rhombohedral Ru5Co2Ni (R-3m, no. 166) | PBEsol | volume 12.5 Å³ per atom
orthorhombic RhNiAl2 (Pmma, no. 51) | PET-OMat-S (machine-learned potential) | volume 12.8 Å³ per atom
hexagonal CaNiSi2 (P6_3/mmc, no. 194) | PBEsol | volume 16.8 Å³ per atom
rhombohedral ordered In0.6Ga0.4As0.4Sb0.6 (R3m, no. 160) | PBEsol | volume 29.8 Å³ per atom
ZrTi2MoZn2 (Cmmm) | HSE06 | volume 16.7 Å³ per atom
rhombohedral HgGaSbS (R3m, no. 160) | HSE06 | volume 27.5 Å³ per atom
ZnTaNi2 (P4/mmm) | PBEsol | volume 12.7 Å³ per atom
triclinic C10H12N2O4 (P-1, no. 2) | rVV10 | volume 8.6 Å³ per atom [experimental value: volume 9.23 Å³/atom (294 K, diffraction)]